Task: estimate the r²SCAN result for a neutral In-on-Nb antisite (site 3 of 4) in Nb15In in Pm-3m (32-atom cell, Nb-rich).
Answer: defect formation enthalpy ΔHf 0.4 eV

Q: What does GGA-PBEsol give for KGaSe2 in C2/c?
A: The Debye temperature from elastic constants is 162.0 K.

Task: estimate the MS1 result for Ta3Nb5P8 in P1, triclinic.
Answer: computed energy gap between occupied and unoccupied states 0.000 eV

Task: estimate the PBEsol+DMFT result for the (11-20) surface of TiCoAl2 in R-3m (5.5 Å film).
Answer: largest local d moment surviving at long times in the paramagnet 0.796 μB, largest equal-time local magnetic moment of any d shell 1.803 μB and quasiparticle mass enhancement 1.849

Task: estimate the GGA-PBEsol result for a (100) slab of mercury sulfide (HgS) in Pmmn, orthorhombic (4.2 Å film).
Answer: computed minimum direct band gap 1.504 eV
Measurements on bulk HgS (P3221) find a band gap of 2.0 eV.

Task: estimate the r²SCAN result for Sc4IrZn3 in P4/mmm, tetragonal.
Answer: a-axis length 4.643 Å and c-axis length 6.631 Å

Q: What does HISS give for a (110) slab of yttrium hexaboride (YB6) in Pm-3m, cubic (8.6 Å film)?
A: The computed E_gap is 0.0 eV.

Task: estimate the GGA-PBEsol result for a Bi atom occupying a Te lattice site in stannite Cu2HgSiTe4 in I-42m, tetragonal (1 in 16).
Answer: substitutional energy 1.0 eV

Q: What does optPBE-vdW give for the (11-20) surface of NiAuSnBi in P3m1 (8.4 Å film) (remark: doubtful: it includes the strain energy of another functional's geometry)?
A: The γ_surf is 0.8 J/m^2.

Q: What does vdW-DF-C09 give for a neutral vacant Ga site (next to 3 As and 1 P) in Ga3Al4P6As in R3m, rhombohedral (56-atom cell) (remark: doubtful: the moment doesn't fit the electron count, so bands are partly filled on this k-mesh)?
A: The total spin magnetic moment of the cell is 1.147 μB and the maximum local spin moment is 0.437 μB.

Q: What does HSE give for a (101) slab of Rh2Pt3 in I4/mmm, tetragonal (8.1 Å film)?
A: The work function φ is 5.0 eV.

Q: What does GGA-PBEsol give for the (100) surface of Ag4Al5 in P-1 (12.1 Å film)?
A: The work function φ is 4.2 eV.

Task: estimate the PET-OMat-S (machine-learned potential) result for the (110) surface of RhCo in P4mm (7.4 Å film).
Answer: γ_surf 2.3 J/m^2

Q: What does PET-OMAD-S (machine-learned potential) give for the (110) surface of Sr2Ag in C2/m (12.0 Å film)?
A: The γ_surf is 0.5 J/m^2.

Task: estimate the LDA result for CsMg2Cd2As3 in Pmmm, orthorhombic.
Answer: computed widest band gap in the vicinity of the Fermi level 0.544 eV and computed energy gap between occupied and unoccupied states 0.544 eV

Task: estimate the GGA-PBEsol result for Ca3Hf2TaN6 in C2/m, monoclinic.
Answer: atomic volume 12 A^3/atom